## TiCuAl₆ (space group Cmmm), neutral C interstitial, 32-atom host supercell, chemical potentials taken from the elemental phases
BEEF-vdW results
remark: doubtful: it includes the strain energy of another functional's geometry
energy of formation: 2.0 eV

## ScSb₃Se₆ (space group P1), neutral Se monovacancy (site 2 of 6), calculated in a cell of 30 atoms
CAM-B3LYP results
computed largest spacing between adjacent energy levels near the Fermi level: 1.903 eV
computed occupied-unoccupied gap: 1.903 eV

## TaW7 (space group Pm-3), Hf substituting for Ta, 1 in 8
DFT-HSE06 results
remark: doubtful
DOS within ~0.4 eV of EF: 0.420 states/eV per atom

## TaNb₄Fe (space group C2/m)
DFT-PBEsol results
V/N: 16 A^3/atom

## W₂Pt₂AgAu (space group Imma)
SCAN+rVV10 results
remark: doubtful: it includes the strain energy of another functional's geometry
formation energy: -0.2 eV per atom

## In₂ScAg₂Pd (space group I4/mmm)
vdW-DF-cx results
remark: doubtful: it includes the strain energy of another functional's geometry
enthalpy of mixing ΔH_mix from the P4/mmm end members In₂ScPd₃ and In₂ScAg₃: -21.19 meV per atom

## (101̄0)-oriented MnCo surface (space group P3̄m1), 8.5-Å-thick slab
PET-OMat-S (machine-learned potential) results
specific surface energy: 2.5 J m⁻²

## V₂Ru (space group P3̄m1)
PBEsol+DMFT results
computed band-gap energy: 0.0 eV

## TaIrGe (space group F-43m), Pt substituting for Ir, 1 in 8
DFT-HSE06 results
computed largest spacing between adjacent energy levels near the Fermi level: 1.562 eV
computed occupied-unoccupied gap: 0.000 eV
measured: undoped TaIrGe (cubic half-Heusler (LiAlSi-type), F-43m): band gap = 1.64 eV (ceramic, 300 K, UV-vis diffuse reflectance)

## potassium monophosphide (space group P2₁2₁2₁)
PBEsol+D3(BJ) results
remark: doubtful: it includes the strain energy of another functional's geometry
formation energy: -0.5 eV per atom

## CaB₂S₄ (space group Cc), neutral B-on-S antisite defect (site 2 of 4), 42-atom host supercell, chemical potentials taken from the elemental phases
r2SCAN+D4 results
remark: doubtful: it includes the strain energy of another functional's geometry
energy of formation: 3.4 eV

## D022 tantalum trialuminide, Pb substituting for Al (site 1 of 2), 1/27 substitution
DFT-HSE06 results
DOS within ~0.4 eV of EF: 0.141 states/eV per atom

## vanadium, (111) slab, thickness ≈ 8 Å
DFT (LDA) results
work function: 4.0 eV

## Pd₉CuIn₂ (space group P4/mmm)
DFT-PBEsol results
DOS within ~0.4 eV of EF: 0.842 states/eV per atom

## (100)-oriented Ti₆Ni₂N surface (space group C2/m), 15.1-Å-thick slab
DFT-PBEsol results
specific surface energy: 2.6 J m⁻²

## Hf2SSe3 (space group Pmn21), sheet, 3 layers
PET-OMAD-S+D3(BJ) (machine-learned potential) results
cleavage energy Ecl: 0.7 J m⁻²

## CoFe (space group P4mm), Cu substituting for Co (site 3 of 4), 1/16 substitution
v2-sregTM results
DOS within ~0.4 eV of EF: 0.631 states/eV per atom
spin polarisation near the Fermi level: -53.38 %
total magnetization of the cell: 69.84 μ_B
max. atomic spin moment ms: 2.781 μ_B

## CsTe (space group Pbam)
vdW-DF-cx results
computed band-gap energy: 1.1 eV

## iron tetraboride (space group Pnnm), Al substituting for B (6-fold site), 1/32 substitution
PET-OMat-S (machine-learned potential) results
substitutional energy: 2.4 eV

## (112̄0)-oriented CsPtF₆ surface (space group R3̄m), 12.0-Å-thick slab
HSEsol+SOC results
work function: 8.5 eV

## InSn₂Te₃ (space group P3̄m1)
MS1 results
DOS within ~0.2 eV of EF: 0.396 states/eV per atom

## La2OS2 (space group Ibam), neutral O vacancy, 30-atom cell, from the pure elements
MACE-MPA-0 (machine-learned potential) results
energy of formation: 5.5 eV

## LaPt2PdSi2 (space group C2/m), Au substituting for Pt, 1 in 8
DFT-PBEsol results
DOS within ~0.4 eV of EF: 0.500 states/eV per atom

## Sr₂Zn₂As₃ (space group C2/m), Ga substituting for Zn (site 1 of 2), 1/12 substitution
optB88-vdW results
remark: doubtful: it includes the strain energy of another functional's geometry
substitutional energy: 0.4 eV